* lithium hydride (Fm$\bar{3}$m), -1.5% uniaxial deformation along [110]: HSE06@PBE calculated smallest direct gap 3.938 eV
* titanium orthosilicate (P2), strained +1.5% in shear between [100] and [001]: GGA-PBEsol strain-induced change in total energy 0.217 meV/atom, shear stress σ$_s$ 0.298 GPa
* Cd$_3$Se$_2$Te (Cmc2$_1$), (010)-plane biaxial strain: +2%: r2SCAN meta-GGA calculated band gap 0.79 eV
* Nb$_5$Zr (P2/m): GGA-PBE (remark: without LO-TO splitting) maximum zone-center phonon frequency (no LO-TO splitting) 169 cm-1
* Ba$_2$O$_6$TiZr (P4mm), relaxed from P4mm: MACE-MPA-0 (machine-learned potential) E$_{form}$ -3.30 eV/atom
* O$_9$Pb$_3$Ti$_2$Zr (Pmm2): GGA-PBE cell volume per atom 14.4 Å3/atom
* NbO$_8$W$_3$ (C222): GGA-PBE (remark: doubtful: it includes the strain energy of another functional's geometry) E$_{form}$ -1.95 eV/atom
* monoclinic indium germanate, (010)-plane biaxial strain: +2.4%: GGA-PBE strain-induced change in total energy 8.191 meV/atom, average in-plane stress (σ$_{xx}$ + σ$_{yy}$)/2 (tensile > 0) 4.237 GPa
* TiW (Cmmm), (010)-plane biaxial strain: -0.8%: MACE-MPA-0 (machine-learned potential) softest optical mode frequency at q = 0 (negative if unstable) 141.3 cm-1
* Bi3Sb3SeS2Te6, sheet, +0.8% biaxial strain in its plane: GGA-PBEsol (remark: doubtful) valence band maximum below the vacuum level 5.05 eV
* aluminum nitride (Fm$\bar{3}$m): PBE+D3 cell volume per atom 8.3 Å3/atom [experimental value: AlN (P63mc): volume 10.43 Å³/atom (diffraction)]
* ordered PbS$_{0.5}$Te$_{0.5}$ (P4/mmm): HSEsol calculated band gap 0.47 eV
* B$_2$NP (Cm): GGA-PBE cell volume per atom 9.0 Å3/atom
* ordered MoSe$_{0.5}$Te$_{1.5}$ (P3m1), (0001) plane strained biaxially by +2.4%, remaining dimensions unchanged: DFT-LDA calculated band gap 0.31 eV
* Cr$_4$N$_5$Nb (Immm): GGA-PBEsol net magnetic moment μ 0.95 μ_B/atom
* Ag$_2$CrO$_4$V (P2/c): r2SCAN meta-GGA largest local magnetic moment (spin contribution) 2.850 μ_B
* semi-Heusler CuMnSb: PET-OMat-S (machine-learned potential) (remark: not the ground state) softest optical mode frequency at q = 0 (negative if unstable) 132.7 cm-1
* rock-salt magnesium sulphide: PBEsol+D3(BJ)-ATM cell volume per atom 16.9 Å3/atom [experimental value: volume 17.61 Å³/atom (diffraction)]
* WMoN2 (Pmc21), -1.6% biaxial strain in the (010) plane: GGA-PBEsol a-axis lattice constant 2.792 Å, lattice parameter b 5.007 Å, lattice parameter c 5.582 Å, calculated density 13.10 g/cm^3, mean nearest-neighbour (NN) spacing 2.134 Å, shortest W–neighbor distance in the first coordination shell 2.127 Å
* tetragonal zirconium oxide, (100)-plane biaxial strain: -3%: PET-MAD-S 1.6 (machine-learned potential) strain-induced change in total energy 20.53 meV/atom, average in-plane stress (σ$_{xx}$ + σ$_{yy}$)/2 (tensile > 0) -10.31 GPa
* tungsten mononitride (P6$_3$mc): PET-OMAD-S (machine-learned potential) softest optical mode frequency at q = 0 (negative if unstable) 90.67 cm-1
* Hg$_2$PdZn (Pmm2): revPBE cell volume per atom 19.4 Å3/atom
* scacchite (manganese dichloride) (R$\bar{3}$m): DFT-LDA (remark: not the ground state) cell volume per atom 20.6 Å3/atom
* GaSSeTl (R3m): SevenNet-l3i5 (machine-learned potential) (remark: without LO-TO splitting) maximum zone-center phonon frequency (no LO-TO splitting) 229 cm-1